{"formula": "TaNbN2", "sg": "P3m1", "xc": "PBE", "heat of formation [eV atom⁻¹]": -0.75}
{"formula": "SnSi3", "sg": "P3m1", "case": "on the lattice of GeSi3", "xc": "LDA", "DOS near EF (about ±0.2 eV) [states/eV per atom]": 0.129, "polycrystalline shear modulus in the Voigt-Reuss-Hill approximation [GPa]": 44.72, "Hill Young's modulus EH [GPa]": 119.8, "elastic stiffness coefficient c11 [GPa]": 185.9, "elastic stiffness coefficient c12 [GPa]": 107.3, "elastic stiffness coefficient c13 [GPa]": 72.28}
{"formula": "Sc2GaN3", "sg": "P-6m2", "case": "P3m1 site ordering, fraction of unlike pairs = 33%", "xc": "PBEsol", "average volume per atom [A^3/atom]": 12.4}
{"formula": "MnCoNi", "sg": "I4mm", "xc": "MACE-MPA-0 (machine-learned potential)", "remark": "without LO-TO splitting", "highest Γ-point phonon frequency [cm-1]": 204}
{"formula": "wurtzite GaP", "sg": "P63mc", "expt.": "GaP (F-43m): volume = 20.24 Å³/atom (diffraction)", "xc": "PBE", "average volume per atom [A^3/atom]": 20.9}
{"formula": "tetragonal perovskite BaTiO3", "case": "-2% biaxial strain parallel to (110)", "expt.": "unstrained BaTiO3 (tetragonal, P4mm): band gap = 3.26 eV (298 K)", "xc": "BLYP", "remark": "doubtful: it relaxed to a cell whose proportions differ from the given one's by over 8%", "calculated electronic band gap [eV]": 1.75}
{"formula": "MoSe2", "case": "freestanding sheet, in-plane εxx = εyy = -2%", "xc": "PBEsol", "lowest ω_opt(Γ) (< 0 if imaginary) [cm-1]": 169.8}
{"formula": "HfO2", "sg": "Pca21", "case": "-1.6% uniaxial deformation along [010]", "expt.": "unstrained HfO2 (P21/c): volume = 11.53 Å³/atom (diffraction)", "xc": "PBEsol", "average volume per atom [A^3/atom]": 10.8}
{"formula": "InYO3", "sg": "P3m1", "case": "at the lattice parameters of LaYO3", "xc": "PBEsol", "remark": "doubtful", "ε∞ (isotropic average)": 5.829, "n∞ (orientational average)": 2.414}
{"formula": "InGa2AlTe4", "sg": "P3m1", "xc": "PBE+D3(BJ)", "remark": "doubtful: the gap is so narrow that the bands may be inverted", "average electron effective mass [m_0]": 0.28}
{"formula": "Ti2CN", "sg": "P4/mmm", "case": "under 6 GPa pressure", "xc": "PBEsol", "lowest ω_opt(Γ) (< 0 if imaginary) [cm-1]": 304.2}
{"formula": "Fe7Co", "sg": "P2/m", "xc": "PBE", "average volume per atom [A^3/atom]": 11.5}
{"formula": "GePbCSn", "sg": "P3m1", "xc": "r²SCAN", "average volume per atom [A^3/atom]": 23.5}
{"formula": "Zr2TaNbSi4", "sg": "P2/m", "case": "+2% biaxial strain in the (100) plane, other dimensions held", "xc": "PBEsol", "DOS near EF (about ±0.2 eV) [states/eV per atom]": 0.602, "strain-induced change in total energy [meV per atom]": 12.34, "average in-plane stress (tensile positive) [GPa]": 5.460}
{"formula": "SnMoTe4", "sg": "P3m1", "xc": "LDA", "DOS near EF (about ±0.2 eV) [states/eV per atom]": 0.632}
{"formula": "Ge5SnN8", "sg": "Pm", "case": "+0.5% biaxial strain parallel to (100)", "xc": "PBE", "unit-cell parameter a [Å]": 8.186, "lattice constant b [Å]": 3.186, "lattice parameter c [Å]": 8.325, "density [g cm⁻³]": 5.221, "mean distance to the closest neighbouring atom [Å]": 1.870, "shortest Sn–neighbor distance in the first coordination shell [Å]": 1.983}
{"formula": "ScAg2Mg", "sg": "Fm-3m", "case": "-3.6% biaxial strain in the (110) plane, other dimensions held", "xc": "WC", "DOS near EF (about ±0.2 eV) [states/eV per atom]": 0.623, "average Fermi velocity [10⁵ m/s]": 5.318}
{"formula": "InGa3Al2P6", "sg": "P-4m2", "case": "-1% biaxial strain in the (110) plane", "xc": "PBEsol", "average volume per atom [A^3/atom]": 20.8}
{"formula": "HfGe3O8", "sg": "Pmmm", "xc": "HSE06", "calculated electronic band gap [eV]": 2.78}
{"formula": "Ba2TiZrO6", "sg": "P4mm", "xc": "PBEsol", "average volume per atom [A^3/atom]": 13.8}
{"formula": "YMnO3", "sg": "R3", "expt.": "YMnO3 (P63cm): optical gap = 1.35 eV (powder, absorption edge)", "xc": "PBE", "remark": "not the ground state", "calculated electronic band gap [eV]": 0.55}
{"formula": "Ag5CuSn2", "sg": "Pmm2", "xc": "MACE-MPA-0 (machine-learned potential)", "K0 [GPa]": 68}
{"formula": "Sr2RuSnO6", "sg": "C2/m", "case": "-0.5% uniaxial deformation along [100]", "xc": "SevenNet-l3i5 (machine-learned potential)", "average volume per atom [A^3/atom]": 13.2}
{"formula": "Nb2VW3", "sg": "Cmmm", "xc": "SevenNet-0 (machine-learned potential)", "polycrystalline shear modulus in the Voigt-Reuss-Hill approximation [GPa]": 40.61, "Hill Young's modulus EH [GPa]": 115.5}